Simulation summary

Crystal  Space group  System  Theory  Remark  Theoretical lowest direct bandgap [eV]  measured
tetragonal La2O2Te  I4/mmm  on the r2SCAN structure  CAM-B3LYP  -  5.81  -
rock-salt BaS  Fm-3m  -  vdW-DF-cx  -  2.21  smallest direct gap = 3.94 eV (NaCl type, single crystal, 2 K, direct gap at X point)
sulvanite Cu3NbSe4  P-43m  -  MS2  -  1.92  smallest direct gap = 2.45 eV (powder, optical absorption)
monoclinic Rb4Ge(P2S6)2  C2/c  on the r2SCAN+rVV10 structure  CAM-B3LYP  -  6.01  -
hexagonal TbInO3  P63cm  -  RPBE  4f levels left out  2.16  -
wurtzite-stannite Li2CdGeS4  -  on the r2SCAN structure  LAK  -  3.17  band gap = 3.1 eV
Pb4(BO3)2(SO4)  P21/c  on the r2SCAN structure  r2SCANh  -  4.32  band gap = 4.03 eV (monoclinic)
iridarsenite (IrAs2)  P21/c  on the r2SCAN structure  LC-ωPBE  -  5.82  -
tetragonal RuIn3  P42/mnm  on the r2SCAN structure  an optimally tuned hybrid with spin-orbit coupling  -  0.80  -
åkermanite (Ca2MgSi2O7)  -  -  HSE06+D3  -  6.89  -
α-SrAl2O4  -  -  rev-vdW-DF2  -  4.26  band gap = 6.5 eV
B4C  Cm  -  PBE0  -  4.86  B4C (rhombohedral, R-3m): band gap = 2.1 eV (298 K, listed as direct)
PbHfO3  Pbam  -  HSEsol  -  3.75  band gap = 3.4 eV (perovskite, optical measurement)
cubic Na2Te  Fm-3m  on the r2SCAN+rVV10 structure  HSE06  -  2.93  -
LiOH  P4/nmm  -  BLYP  -  3.86  -
orthorhombic Ba2SmInTe5  Cmc21  on the r2SCAN+rVV10 structure  HSE06  4f levels left out  1.35  -
monoclinic Sn2P2Se6  P21/c  -  HSE06  -  2.13  band gap = 1.73 eV (single crystal)
monoclinic LuCd4O(BO3)3  Cm  on the r2SCAN structure  PBEsol-1/2  -  4.78  -
monoclinic NiPS3  C2/m  -  vdW-DF2  -  0.93  band gap = 1.6 eV
orthorhombic K4Nb6O17  Pna21  -  optB88-vdW  -  2.85  band gap = 3.3 eV
CsNbB2O6  Pmn21  on the r2SCAN structure  evGW0  -  6.52  -
antifluorite Mg2Ge  Fm-3m  -  BEEF-vdW  -  1.00  smallest direct gap = 1.64 eV
monoclinic K3Ta2AsS11  Cc  on the r2SCAN structure  r2SCANh  -  2.81  optical gap = 2.21 eV (powder, electronic absorption spectroscopy)
hexagonal LaBr3  -  on the r2SCAN+rVV10 structure  PBE0  -  5.37  band gap = 5.9 eV